Q: What does HSE06 give for a Se atom occupying a Sb lattice site (Se$_{\mathrm{Sb}}$) (next to 1 Al and 3 In) in ordered In$_{0.5}$Al$_{0.5}$As$_{0.5}$Sb$_{0.5}$ [#6] (sublattice concentration 1/6)?
A: The calculated widest band gap in the vicinity of the Fermi level is 0.727 eV and the calculated gap between the highest occupied and lowest unoccupied levels is 0.000 eV.

Q: What does HISS give for F substituting for O (site 1 of 7) in Al2Ti2GeO9 [C2/m] (1 in 18) (remark: doubtful: the cell isn't fully relaxed)?
A: The calculated widest band gap in the vicinity of the Fermi level is 2.576 eV, the calculated gap between the highest occupied and lowest unoccupied levels is 2.576 eV, the total spin moment m$_s$ of the cell is 1 μ_B and the maximum local spin moment is 0.722 μ_B.

Q: What does HSE06 give for RbGaSbH [#156]?
A: The calculated widest band gap in the vicinity of the Fermi level is 1.366 eV and the calculated gap between the highest occupied and lowest unoccupied levels is 1.366 eV.

Q: What does HSE06 give for P substituting for N (site 7 of 8) in In5Ga3N8 [Pm] (1 in 16)?
A: The calculated widest band gap in the vicinity of the Fermi level is 0.532 eV and the calculated gap between the highest occupied and lowest unoccupied levels is 0.532 eV.

Task: estimate the r2SCAN result for Zn2Mo3O8 [P63mc] (remark: doubtful: a label or description may not fit the structure that was computed).
Answer: calculated widest band gap in the vicinity of the Fermi level 0.874 eV and calculated gap between the highest occupied and lowest unoccupied levels 0.874 eV
In the lab, it shows a band gap of 1.55 eV (single crystal, photoelectrochemical photocurrent spectrum).

Task: estimate the r2SCAN result for P substituting for S (6-fold site) in Mg6ZrS8 [I4/mmm] (1 in 16) (remark: doubtful).
Answer: calculated widest band gap in the vicinity of the Fermi level 1.874 eV

Q: What does HSE06 give for Pb$_4$SnSSe$_4$ [#160]?
A: The calculated widest band gap in the vicinity of the Fermi level is 0.531 eV and the calculated gap between the highest occupied and lowest unoccupied levels is 0.531 eV.

Q: What does HSE06 give for a Zn atom occupying an In lattice site (Zn$_{\mathrm{In}}$) (site 3 of 3) in ordered InP$_{0.6}$As$_{0.4}$ [#5] (sublattice concentration 1/20) (remark: doubtful: the k-mesh, or the interpolation on it, may be too coarse)?
A: The calculated widest band gap in the vicinity of the Fermi level is 0.982 eV.
As measured, InP0.6As0.4 (alloy, F-43m) has a band gap of 0.93 eV (film, 4 K, photoluminescence).

Q: What does HSE06 give for Zr substituting for Zn in InGaZnO4 [R3m] (1 in 7)?
A: The calculated widest band gap in the vicinity of the Fermi level is 2.717 eV and the calculated gap between the highest occupied and lowest unoccupied levels is 0.000 eV.
In the lab, undoped InGaZnO4 (R-3m) shows a band gap of 3.27 eV (powder, optical gap).

Task: estimate the N12 result for Y6NiI10 [P-1].
Answer: calculated widest band gap in the vicinity of the Fermi level 1.651 eV and calculated gap between the highest occupied and lowest unoccupied levels 0.460 eV

Q: What does MS-PBEl give for Cu2In2SiS6 [Cc]?
A: The calculated widest band gap in the vicinity of the Fermi level is 0.707 eV and the calculated gap between the highest occupied and lowest unoccupied levels is 0.707 eV.

Task: estimate the HSE06 result for a Hg atom occupying a Ga lattice site (Hg$_{\mathrm{Ga}}$) (site 4 of 5) in InGa$_5$As$_3$Sb$_3$ [#8] (5% Hg doping).
Answer: calculated widest band gap in the vicinity of the Fermi level 0.400 eV and calculated gap between the highest occupied and lowest unoccupied levels 0.000 eV

Task: estimate the DD-RSH-CAM result for Rb$_2$CdFCl$_3$ [#71].
Answer: calculated widest band gap in the vicinity of the Fermi level 7.388 eV and calculated gap between the highest occupied and lowest unoccupied levels 7.388 eV

Q: What does r2SCAN+D3(BJ)-ATM give for a neutral Sr monovacancy (V$_{\mathrm{Sr}}$) in SrInGeH [#156] (simulation box of 36 atoms) (remark: doubtful: the moment doesn't fit the electron count, so bands are partly filled on this k-mesh)?
A: The calculated widest band gap in the vicinity of the Fermi level is 0.819 eV and the calculated gap between the highest occupied and lowest unoccupied levels is 0.000 eV.

Q: What does SCAN+rVV10 give for a P atom occupying an O lattice site (P$_{\mathrm{O}}$) (site 1 of 4) in Hf$_3$SnO$_8$ [#3] (sublattice concentration 1/16)?
A: The calculated widest band gap in the vicinity of the Fermi level is 1.029 eV and the calculated gap between the highest occupied and lowest unoccupied levels is 0.472 eV.

Task: estimate the HSE06 result for orthorhombic LaYO3 [Pnma].
Answer: calculated widest band gap in the vicinity of the Fermi level 6.330 eV and calculated gap between the highest occupied and lowest unoccupied levels 6.330 eV

Task: estimate the revTPSS result for a S atom occupying a Br lattice site (S$_{\mathrm{Br}}$) (4-fold site) in CsAg$_2$Br$_3$ [#63] (sublattice concentration 1/12).
Answer: calculated widest band gap in the vicinity of the Fermi level 1.694 eV and calculated gap between the highest occupied and lowest unoccupied levels 0.194 eV

Q: What does r2SCAN give for Mo substituting for Te (site 2 of 5) in Ga7Te10 [R32] (1 in 20)?
A: The calculated widest band gap in the vicinity of the Fermi level is 0.963 eV and the calculated gap between the highest occupied and lowest unoccupied levels is 0.963 eV.

Task: estimate the DD-RSH-CAM result for a Sn atom occupying a Ge lattice site (Sn$_{\mathrm{Ge}}$) (site 2 of 2) in Ge$_2$Si$_5$ [#119] (12.5% Sn doping).
Answer: calculated widest band gap in the vicinity of the Fermi level 0.773 eV and calculated gap between the highest occupied and lowest unoccupied levels 0.773 eV

Task: estimate the HSE06 result for a neutral H interstitial defect (H$_{\mathrm{i}}$) in tin(IV) oxide [#62] (simulation box of 48 atoms).
Answer: calculated widest band gap in the vicinity of the Fermi level 2.834 eV and calculated gap between the highest occupied and lowest unoccupied levels 0.000 eV
Measurements on SnO2 (phase not stated) find a band gap of 3.5 eV (approximate value, undoped n-type).

Task: estimate the GW (G0W0@r2SCAN) result for a neutral As monovacancy (V$_{\mathrm{As}}$) (site 2 of 2) in Sr$_3$Ga$_2$As$_4$ [#15] (simulation box of 36 atoms) (remark: doubtful).
Answer: calculated widest band gap in the vicinity of the Fermi level 0.414 eV

Q: What does r2SCAN+D3(BJ)-ATM give for Te substituting for Se (site 3 of 4) in δ-GaSe [P63mc] (1 in 24)?
A: The calculated widest band gap in the vicinity of the Fermi level is 1.431 eV and the calculated gap between the highest occupied and lowest unoccupied levels is 1.431 eV.
When GaSe (P63mc) is measured, the band gap is 3.5 eV (film, 1 layer, 77 K, scanning tunnelling spectroscopy).

Task: estimate the PBEsol result for a Cd atom occupying a La lattice site (Cd$_{\mathrm{La}}$) (site 1 of 2) in cubic lanthanum sesquioxide (sublattice concentration 1/16).
Answer: calculated widest band gap in the vicinity of the Fermi level 3.104 eV and calculated gap between the highest occupied and lowest unoccupied levels 0.000 eV
When La2O3 (C-form, Ia-3) is measured, the optical gap is 5.6 eV (film, onset of strong absorption, UV absorption edge).

Q: What does HSE06 give for UNiO4 [Imma]?
A: The calculated widest band gap in the vicinity of the Fermi level is 2.908 eV, the calculated gap between the highest occupied and lowest unoccupied levels is 2.908 eV and the maximum local spin moment is 1.707 μ_B.